compound	space group	system	experiment	theory	result
trigonal potassium hexafluorogermanate	-	-1% strain applied along the [0001] axis	unstrained K2GeF6 (P-3m1): volume 14.13 Å³/atom (diffraction)	MACE-MPA-0+D3(BJ) (machine-learned potential)	V/N 14 Å³ per atom
niobium aluminum carbide (NbAlC$_2$)	No. 123	-	-	DFT (PBE)	stiffness matrix element C13 142.5 GPa; stiffness matrix element C33 412.9 GPa; stiffness matrix element C44 151.1 GPa; ν (Hill average) 0.241; speed of sound (longitudinal, polycrystalline) 9.001 km s⁻¹; isotropic aggregate V$_S$ 5.255 km s⁻¹